Formula; Symmetry; experimental value; Theory; Result
PdP3; Im-3, no. 204; -; r²SCAN; net magnetization 0.00 μB per atom
KGaTe2; I4/mcm, no. 140; -; r2SCAN+rVV10; net magnetization 0.00 μB per atom
La2BiI5; C2/m, no. 12; -; r2SCAN+D4; mean atomic volume 40.1 Å3/atom
AuPSe; R-3, no. 148; -; HSE06; calculated E_g^dir 1.99 eV
Ti5PtSb3; P63/mcm; -; r²SCAN; mean atomic volume 18.1 Å3/atom
wolframite-type GaNbO4; -; -; r²SCAN; "crystallographic density D_x 5.91 g/cm^3; formation energy with respect to competing phases -11 meV per atom; E_coh per atom 6.00 eV/atom"
Mn3Be2Al; P-3m1; -; r²SCAN; "largest atomic magnetic moment 2.97 μ_B; magnetisation μ_0M 0.00 T; magnitude of the spin polarisation of the Fermi-level density of states 0.0 %; energy of the lowest non-ferromagnetic order relative to the ferromagnetic state -4 meV per magnetic atom"
V3Tc2F14; P-1, no. 2; -; r2SCAN+U; formation energy -2.72 eV/atom
Dion–Jacobson RbLaNb2O7; P4/mmm, no. 123; -; HSE06; calculated E_gap 3.08 eV
Fe2CrRuO6; R3; -; r2SCAN+U; formation energy -1.66 eV/atom
TaO(AsO4); P4/n, no. 85; -; PBE; mean atomic volume 13.0 Å3/atom
HfOSe; P213, no. 198; -; PBE; calculated E_gap 2.39 eV
GaOsO4; P-421m; -; r²SCAN; formation energy -1.50 eV/atom
KCuNiF6; P4/nmm, no. 129; -; r²SCAN; calculated E_gap 0.00 eV
CrF3; Imma, no. 74; -; r2SCAN+U; net magnetization 0.00 μB per atom
K2PtIn; I-42m; -; HSE06; calculated E_gap 0.00 eV
SrGe2O5; P-1, no. 2; -; HSE06; net magnetization 0.00 μB per atom
MgSO4; I-4; MgSO4 (Pnma): volume = 11.30 Å³/atom (4 K, diffraction); HSE06; mean atomic volume 17.7 Å3/atom
TlInBr2; Pmma, no. 51; -; r²SCAN; net magnetization 0.00 μB per atom
TiRuO4; Pbcn; -; r2SCAN+U; "crystallographic density D_x 5.64 g/cm^3; formation energy with respect to competing phases 45 meV per atom"
Cs2CeCl6; Fm-3m, no. 225; Cs2CeCl6 (phase not stated): formation enthalpy = -1974.1 kJ/mol (298 K); PBE; formation energy -2.11 eV/atom
Zr2BeC2; P63/mmc, no. 194; -; r²SCAN; formation energy -0.77 eV/atom
Sb2Se2S; Pnma, no. 62; -; r2SCAN+rVV10; net magnetization 0.00 μB per atom
UWB4; Cmmm, no. 65; -; r²SCAN; "shear modulus μ 205 GPa; elastic modulus (E) 479 GPa"